compound  space group  system  measured  method  remark  result
W₃Nb  P4₂/mmc  neutral Va(Nb), 32-atom host supercell  -  HSE06  -  electronic DOS in a window of about ±0.4 eV centered on the Fermi energy 0.503 states/eV per atom
CsKNa2Te2  P-3m1  (10-10) surface, 9.3 Å film  -  HSE06  -  surface energy per unit area 0.45 J m-2
CuRhYLa  -  (110) slab, about 10 Å thick, with scandium in place of the outermost lanthanum  -  PBEsol  doubtful  electronic DOS in a window of about ±0.2 eV centered on the Fermi energy 0.974 states/eV per atom
Cd₆SSe₄Te  C2  -  -  GW (G₀W₀@r²SCAN)  -  computed bandgap energy 1.50 eV
(001)-oriented ordered Sn₀.₄Ge₀.₂Si₀.₄ surface  C2/m  H-passivated thin film, t = 11.5 Å  -  PBEsol  -  z_max − z_min of the non-H nuclei in the slab 10.35 Å; smallest separation between two non-hydrogen atoms 2.357 Å
wurtzite CdTe  P63mc  Co substituting for Cd, 1 in 18  CdTe (P63mc): band gap 1.47 eV (film, UV-Vis absorption)  HSE06  doubtful: the step to a band edge, which was taken from another method's bands, may not hold here  computed widest gap in the density of states around EF 1.522 eV; computed E_gap (HOMO-LUMO) 1.522 eV
(001)-oriented Ga₄Rh surface  P-42₁c  9.7 Å thick film  -  optB88-vdW  doubtful: it includes the strain energy of another functional's geometry  surface energy per unit area 0.97 J m-2
ZnCrSF₅  P1  Al(Zn) (4-fold site), site fraction 1/4  -  r2SCAN  -  substitutional energy -3.79 eV
MgTi2Ir2  P4/mbm  -  -  r2SCAN  -  V/N 16.3 Å³ per atom
Ru4Ni  Immm  (010) surface, 3.7 Å film  -  optB86b-vdW  -  electronic DOS in a window of about ±0.2 eV centered on the Fermi energy 1.833 states/eV per atom
(110)-oriented Ga₂AuRhSr surface  P4/nmm  4.4 Å thick film  -  r²SCAN+D3(BJ)-ATM  -  electronic DOS in a window of about ±0.2 eV centered on the Fermi energy 0.529 states/eV per atom
AgCoF4  Cmmm  Ir substituting for Co, 1 in 4  -  r²SCAN+rVV10  not the ground state  total magnetization of the cell 12 μ_B; largest on-site spin moment 3.044 μ_B
(110)-oriented ZnCrTi₂ surface  P4/mmm  10.8 Å thick film  -  vdW-DF2  -  vacuum work function 3.91 eV
Ag₄V₂Ti  I4mm  -  -  r2SCAN  -  electronic DOS in a window of about ±0.4 eV centered on the Fermi energy 0.708 states/eV per atom; spin polarization P close to the Fermi level 13.12 %; largest on-site spin moment 2.379 μ_B
Co₃ZrSc₂  P-3m1  neutral Va(Sc) (site 1 of 3), 36-atom host supercell  -  r2SCAN  -  average outward relaxation of the first-neighbor shell around the defect 0.143 Å; max. displacement of host atoms 0.193 Å
(001)-oriented Ir₂Mo surface  I4₁/amd  5.8 Å thick film  -  HSE06  -  electronic DOS in a window of about ±0.2 eV centered on the Fermi energy 0.834 states/eV per atom
Ni₄Pt₅Fe₄  P-1  neutral Fe(Pt) (next to 4 Fe and 8 Pt), 26-atom host supercell  -  HISS  doubtful: the cells may be in different spin or electronic states, so their differences needn't come from the stated change  electronic DOS in a window of about ±0.4 eV centered on the Fermi energy 0.254 states/eV per atom; spin polarization P close to the Fermi level -12.94 %; total magnetization of the cell 41.41 μ_B; largest on-site spin moment 3.650 μ_B
Zn₂CaRb₂SeS₃  Cm  -  -  PBEsol  -  mean clamped-ion dielectric constant 4.734; n∞ (orientational average) 2.176
(110)-oriented InAgLaMg surface  F-43m  12.9 Å thick film  -  optB86b-vdW  -  vacuum work function 3.63 eV
(100)-oriented ordered AgTe₀.₅S₀.₅ surface  Cmc2₁  4.4 Å thick film  -  PBEsol  -  surface energy per unit area 0.30 J m-2
Sc₅GeSe₅  P-1  neutral Scᵢ, 33-atom host supercell  -  MGGAC  -  electronic DOS in a window of about ±0.4 eV centered on the Fermi energy 0.345 states/eV per atom
Zn₃S₂Se  Cmc2₁  -  -  MACE-MPA-0 (machine-learned potential)  -  V/N 21.4 Å³ per atom
Sn₅AgSb₄  I4/mmm  -  -  HSE06  -  computed bandgap energy 0.00 eV
CaBi2O4  Fdd2  (010) surface, 6.0 Å film  -  HISS+SOC  -  ionization potential (IP) 6.36 eV